Q: What does r²SCAN give for Fe3Co2 (space group R-3m)?
A: The magnetic moment is 2.43 Bohr magnetons per atom.

Task: estimate the r2SCAN+rVV10 result for MgCdGe2P4 (space group I-4).
Answer: mass density 3.82 g/cc, E_compound − E_competing phases 4 meV per atom and atomization energy per atom 3.46 eV/atom

Q: What does r²SCAN give for hexagonal BiF3 (space group P6_3/mmc)?
A: The magnetic moment is 0.00 Bohr magnetons per atom.

Task: estimate the HSE result for MnPt3O6 (space group Cmmm).
Answer: calculated minimum direct band gap 1.32 eV

Q: What does r2SCAN+U give for monoclinic Cl3CsMo (space group C2/c)?
A: The ΔH_f is -1.56 eV/atom.

Q: What does r2SCAN+rVV10 give for tetragonal CuMnTe2Tl (space group I-4m2)?
A: The magnetic moment is 0.00 Bohr magnetons per atom.

Task: estimate the r²SCAN result for NaTl-type KTl.
Answer: magnetic moment 0.00 Bohr magnetons per atom

Task: estimate the a learned potential (on structures that it relaxed and DFT didn't) result for orthorhombic OsSiTa (space group Pnma) (ion: Cu, by: interstitial, directions: 1).
Answer: migration energy of interstitial copper from a machine-learned potential 1.55 eV

As measured, Ni3Pb2Se2 (R-3m) has a volume of 18.59 Å³/atom (diffraction).
Task: estimate the LDA result for shandite-type Ni3Pb2Se2 (space group R-3m) (compare: mixture).
Answer: DFT-LDA atomic volume 17.61 Å³ per atom, E_f (LDA) -0.267 eV/atom and maximum local magnetic moment (LDA) 0.00 μB

Task: estimate the r2SCAN+rVV10 result for monoclinic Na2(ClO4)2·H2O (space group C2/c).
Answer: magnetic moment 0.00 Bohr magnetons per atom

Experimentally, YCl3 (C2/m) has a formation enthalpy of -234.8 kcal/mol (298 K, solution calorimetry).
Task: estimate the r2SCAN+rVV10 result for YCl3 (space group Pnma).
Answer: ΔH_f -2.68 eV/atom

Task: estimate the r2SCAN0 result for orthorhombic F6NaRbZr (space group Pnma).
Answer: calculated minimum direct band gap 10.48 eV, mass density 3.26 g/cc and E_compound − E_competing phases 19 meV per atom